Simulation summary

r²SCAN gives Mg₂Na (Cmcm, #63) a density of states within about 0.4 eV of the Fermi level of 0.422 states/eV per atom and an energy of mixing from Na and Mg in the P63/mmc structure of 100.7 meV/atom.

AM05 gives hcp magnesium (remark: doubtful) a density of states within about 0.4 eV of the Fermi level of 0.372 states/eV per atom.

WC gives AlB2-type vanadium diboride a density of states within about 0.4 eV of the Fermi level of 0.385 states/eV per atom.

GGA-PBEsol predicts that pyrite-type RhSe2 (Pa-3) has a density of states within about 0.4 eV of the Fermi level of 0.662 states/eV per atom, a shear modulus (Hill average) of 60.03 GPa, a Young's modulus (Hill average) of 157.1 GPa, an elastic constant C11 of 242.1 GPa, an elastic constant C12 of 83.88 GPa and an elastic constant C44 of 49.84 GPa.

r²SCAN gives CaSTe4 (Cmcm) a density of states within about 0.4 eV of the Fermi level of 0.331 states/eV per atom.

RPBE predicts that CsCl-type rhodium aluminide (remark: doubtful) has a density of states within about 0.4 eV of the Fermi level of 0.311 states/eV per atom.

GGA-PBE gives ordered Hf₀.₇₅Ti₀.₂₅ (Pm3̄m, #221) a density of states within about 0.4 eV of the Fermi level of 1.569 states/eV per atom and an energy of mixing from Hf and Ti in the Fm-3m structure of 23.40 meV/atom.

DFT-LDA gives rocksalt yttrium arsenide (remark: doubtful) a density of states within about 0.4 eV of the Fermi level of 0.110 states/eV per atom.

GGA-PBEsol predicts that Li₇Zn (P6̄m2, #187) has a density of states within about 0.4 eV of the Fermi level of 0.422 states/eV per atom and a highest zone-centre vibration of the computed cell of 378.4 cm⁻¹.

GGA-PBEsol predicts that B₆Mo₂Ti (R3̄m, #166) has a density of states within about 0.4 eV of the Fermi level of 0.399 states/eV per atom, a shear modulus (Hill average) of 194.7 GPa, a Young's modulus (Hill average) of 478.9 GPa, a highest zone-centre vibration of the computed cell of 891.4 cm⁻¹, an energy of mixing from MoB2 and TiB2 in the P6/mmm structure of -28.81 meV/atom and a Poisson's ratio (Hill average) of 0.230.

GGA-PBE predicts that Ir₃Pd (Pm3̄m, #221) has a density of states within about 0.4 eV of the Fermi level of 1.484 states/eV per atom, a highest zone-centre vibration of the computed cell of 208.9 cm⁻¹ and an energy of mixing from Pd and Ir in the Fm-3m structure of 182.0 meV/atom.

GGA-PBEsol gives CaGa₄ (Fmmm, #69) a density of states within about 0.4 eV of the Fermi level of 0.227 states/eV per atom and a highest zone-centre vibration of the computed cell of 257.2 cm⁻¹.

r²SCAN predicts that Cd₂HgLa₃ (P3̄m1, #164) has a density of states within about 0.4 eV of the Fermi level of 1.060 states/eV per atom and an energy of mixing from LaCd and LaHg in the Pm-3m structure of 1.742 meV/atom.

GGA-PBEsol predicts that Ti6AlInC2 (Fm-3m) has a density of states within about 0.4 eV of the Fermi level of 0.674 states/eV per atom, a shear modulus (Hill average) of 105.7 GPa, a Young's modulus (Hill average) of 260.3 GPa, a highest zone-centre vibration of the computed cell of 685.5 cm⁻¹, an energy of mixing from Ti3AlC and Ti3InC in the Pm-3m structure of 2.840 meV/atom and a Poisson's ratio (Hill average) of 0.232.

In the lab, W (Im-3m) shows a plasma energy of 6.2 eV (295 K, Drude fit). In the lab, W (Im-3m) shows a product of resistivity and mean free path of 10.1 10⁻¹⁶ Ω m² (film, by Fuchs' model, Fuchs-Sondheimer fit of resistivity against thickness). GGA-PBEsol predicts that W (Im-3m) has a density of states within about 0.4 eV of the Fermi level of 0.474 states/eV per atom, a Drude plasma energy (mean over directions) of 7.790 eV and a resistivity times mean free path, ρλ (mean over directions) of 7.885 10⁻¹⁶ Ω m².

BLYP predicts that PtRh (P4/mmm, #123) has a density of states within about 0.4 eV of the Fermi level of 1.816 states/eV per atom and an energy of mixing from Pt and Rh in the Fm-3m structure of -7.835 meV/atom.